Computed values

SevenNet-0 (machine-learned potential) predicts that Mo4Co2NiPt in Pmm2 has a V/N of 13.8 Å³/atom.
DFT (r2SCAN) gives MgZn2SeTe2 in Immm, orthorhombic a V/N of 22.8 Å³/atom.
DFT (r2SCAN) gives TiNi2Zn in P4/mmm a V/N of 12.5 Å³/atom.
DFT (r2SCAN) gives MgIn7 in Fm-3m, cubic a V/N of 25.3 Å³/atom.
r²SCAN+rVV10 predicts that PbNi2Br6 in P-31m, trigonal has a V/N of 27.8 Å³/atom.
DFT (LDA) predicts that TiSeS4 in P2/m (-2.4% biaxial strain in the (100) plane) (remark: doubtful: it relaxed to a cell whose proportions differ from the given one's by over 8%) has a V/N of 18.2 Å³/atom.
DFT (PBEsol) gives SrIrGe3 in I4mm (+1.5% uniaxial strain along [110]) a V/N of 20.1 Å³/atom.
PET-OMat-S (machine-learned potential) predicts that Pd5Zn in C2/m, monoclinic has a V/N of 15.1 Å³/atom.
BEEF-vdW gives Ba6NiCu in P-31c, trigonal a V/N of 50.4 Å³/atom.
DFT (r2SCAN) predicts that In2Al4P5Sb in P3m1, trigonal has a V/N of 23.5 Å³/atom.
PET-OMat-S (machine-learned potential) gives AgZnBi in C2/m, monoclinic (+2.4% biaxial strain in the (010) plane) a V/N of 23.7 Å³/atom.
GFN1-xTB (tight binding) predicts that molybdenum diselenide in P-6m2, hexagonal (at 0.5 GPa) (remark: doubtful: it relaxed to a cell whose proportions differ from the given one's by over 8%) has a V/N of 21.5 Å³/atom.
r²SCAN+rVV10 predicts that calcium bromide in R-3m, rhombohedral has a V/N of 32.3 Å³/atom. Experimentally, CaBr2 (Pnnm) has a volume of 32.74 Å³/atom (diffraction).
MACE-MPA-0 (machine-learned potential) gives SrCaPb2Te4 in Imma, orthorhombic a V/N of 35.7 Å³/atom.
DFT (PBEsol) gives Sc2YSe in R3m, rhombohedral a V/N of 24.4 Å³/atom.
SevenNet-l3i5 (machine-learned potential) predicts that Sc3RuCo2Ga3 in P-62m, hexagonal has a V/N of 15.8 Å³/atom.
HSE12 predicts that SrNi2Sb2 in I4/mmm, tetragonal has a V/N of 20.8 Å³/atom.
hybrid DFT (HSE06) gives Nb2HfTaC2N2 in C2/m, monoclinic a V/N of 11.1 Å³/atom.
N12 predicts that In4N3P in Cm, monoclinic (+2.4% biaxial strain in the (001) plane) has a V/N of 18.0 Å³/atom.
DFT (PBEsol) gives Pb3SnTeSSe2 in C2/m, monoclinic a V/N of 28.4 Å³/atom.
DFT (PBEsol) gives Cd2Pb3Sn3S8 in Pmm2 (+1% uniaxial strain along [100]) a V/N of 23.4 Å³/atom.
MACE-MPA-0 (machine-learned potential) gives Mg4Zn4S7Se in P3m1, trigonal (-3% biaxial strain in the (10-10) plane) a V/N of 21.5 Å³/atom.
HSE06+D3 predicts that Zr2Se3Te in C2/m, monoclinic has a V/N of 27.5 Å³/atom.
PET-MAD-S 1.6+D3(BJ) (machine-learned potential) gives LiAgB2S4 in I-4, tetragonal a V/N of 15.3 Å³/atom.